Calculations on Hf2CN [R-3m] (+1% biaxial strain in the (0001) plane) with MACE-MPA-0 (machine-learned potential) yield an energy relative to the unstrained cell of 4.379 meV/atom and a mean in-plane stress, positive in tension of 5.772 GPa.
With revPBE, we obtain for a freestanding sheet of ordered Ta₀.₅Nb₀.₅S₂ a density of states within about 0.2 eV of the Fermi level of 0.752 states/eV per atom.
Calculations on Au₃AgO₈ [Amm2, No. 38] with LDA yield a density of states within about 0.4 eV of the Fermi level of 0.350 states/eV per atom.
Calculations on TiMnO₃-II (at 2 GPa) with PBEsol yield a largest spin moment on one atom of 4.126 μB. In the lab, TiMnO3 (R3c) at ambient pressure shows an ordered moment of 3.9 μB (for Mn, 2 K, neutron diffraction).
Calculations on SnTi₂Ca₃O₉ [P4/mmm, No. 123] with MACE-MPA-0 (machine-learned potential) yield a volume of 12.3 Å³/atom.
Calculations on MoSnS₂Se₂ [P3m1, No. 156] (+1.5% biaxial strain in the (0001) plane, other dimensions held) with r2SCAN+rVV10 yield a density of states within about 0.4 eV of the Fermi level of 0.170 states/eV per atom, an energy relative to the unstrained cell of 5.646 meV/atom and a mean in-plane stress, positive in tension of 2.792 GPa.
Calculations on Au₂LiH₆ [P321, No. 150] with revPBE yield a calculated band gap of 0.00 eV.
With PBE, we obtain for cubic perovskite ZrSrO₃ a volume of 14.4 Å³/atom. In experiments on ZrSrO3 (Pnma), the volume is 13.79 Å³/atom (diffraction).
Calculations on NbMg₁₄Na [P6̄m2, No. 187] with revPBE yield a density of states within about 0.4 eV of the Fermi level of 0.542 states/eV per atom.
With PBE+U, we obtain for Mn₃O₄F₂ [Pnnm, No. 58] a net moment of 1.22 μB/atom.
Calculations on MnTe [R3̄m, No. 166] with PET-OMat-S (machine-learned potential) yield a volume of 23.9 Å³/atom. As measured, MnTe (P63/mmc) has a volume of 26.62 Å³/atom (diffraction).
Calculations on LiNCO [R3m, No. 160] with PBEsol yield a mean electron mass of 0.68 m_e.
With PBE, we obtain for SnNaClBr₂ [P4/mmm, No. 123] a mean electron mass of 0.11 m_e.
With PET-OMAD-S (machine-learned potential), we obtain for Ge3N4 [P31c] (-2.4% biaxial strain in the (0001) plane) a volume of 12.1 Å³/atom.
With SevenNet-l3i5 (machine-learned potential), we obtain for Mn₂Na₂CS [P4mm, No. 99] (remark: doubtful: it relaxed to a cell whose proportions differ from the given one's by over 8%; without LO-TO splitting) a top optical phonon of 640 cm-1.
With MACE-MPA-0 (machine-learned potential), we obtain for LaLu₃B [Pm3̄m, No. 221] a shear modulus (Hill average) of 32.97 GPa, a Young's modulus (Hill average) of 77.79 GPa, an elastic constant C11 of 91.87 GPa, an elastic constant C12 of 14.84 GPa, an elastic constant C44 of 29.71 GPa and a Poisson's ratio (Hill average) of 0.180.
With PBE, we obtain for ordered Zr₀.₅Hf₀.₅O₂ [P4̄m2, No. 115] (+2.4% uniaxial strain along [110]) (remark: without LO-TO splitting) a top optical phonon of 622 cm-1.
Calculations on BiSbI6 [R3] with LDA yield a calculated smallest direct gap of 2.045 eV.
Calculations on InGaN2 [Cm] (+1% uniaxial strain along [001], other dimensions held) with SevenNet-l3i5 (machine-learned potential) yield an energy relative to the unstrained cell of 0.999 meV/atom and a uniaxial stress, positive in tension of 2.306 GPa.
With PBE, we obtain for ordered Mg₀.₅Zn₀.₅O [Cm, No. 8] (P3m1 order) an energy relative to the Pm order of -1.464 meV/atom.
With PW91, we obtain for Nb₃Hf₂N₅ [R3̄m, No. 166] a calculated band gap of 0.00 eV.
Calculations on AlInCu₂O₄ [P6̄m2, No. 187] (at 4 GPa) with PBEsol (remark: doubtful: the differences between the cells may be largely numerical noise or rounding) yield a hole mass (harmonic mean over directions) of 1.332 m_e.
Calculations on AuCu3In4 [P2/m] with PET-OMAD-S (machine-learned potential) yield a lowest optical phonon at the zone centre (negative if imaginary) of 34.47 cm⁻¹.
Calculations on Co₃N [P6₃22, No. 182] with SevenNet-l3i5 (machine-learned potential) yield an energy of formation of 0.01 eV/atom.
Calculations on ordered Mg₀.₅Hg₀.₅Se₅ [C2/m, No. 12] with PBEsol yield a volume of 24.3 Å³/atom.
Calculations on ordered Ge₀.₁₂₅Si₀.₈₇₅ [P4̄3m, No. 215] (-2.25% biaxial strain in the (001) plane, other dimensions held) with PBEsol yield a mean distance to the nearest neighbour of 2.324 Å, a shortest distance from Ge to its first shell of neighbours of 2.352 Å and a longest distance from Ge to its first shell of neighbours of 2.352 Å.
Calculations on MgSnN2 [P3m1] (-3% biaxial strain in the (0001) plane) with WC yield an energy relative to the unstrained cell of 21.37 meV/atom and a mean in-plane stress, positive in tension of -8.334 GPa.
Calculations on Ni₂Pd₂GeSi [P6̄, No. 174] (+5.4% shear strain between [0001] and [1-100]) with PBE yield a density of states within about 0.4 eV of the Fermi level of 0.294 states/eV per atom, an energy relative to the unstrained cell of 10.69 meV/atom and a shear stress of 4.770 GPa.
Calculations on marcasite FeS2 [Pnnm] (-1.5% biaxial strain in the (001) plane) with PBE yield a volume of 13.3 Å³/atom. In experiments on unstrained FeS2 (Pnnm), the volume is 13.61 Å³/atom (diffraction).
Calculations on NbTi3O8 [P2/m] (+0.5% biaxial strain in the (010) plane) with PBEsol yield an energy relative to the unstrained cell of 0.456 meV/atom and a mean in-plane stress, positive in tension of 1.840 GPa.
With MACE-MPA-0 (machine-learned potential), we obtain for PbCdCa [P6̄2m, No. 189] (+2% uniaxial strain along [1-100]) a volume of 28.5 Å³/atom.
Calculations on fluorite TiO2 [Fm-3m] with PBE (remark: without LO-TO splitting) yield a top optical phonon of 562 cm-1. Experiment gives TiO2 (rutile, P42/mnm) a highest zone-centre phonon of 826 cm⁻¹ (B2g, highest Raman-active mode).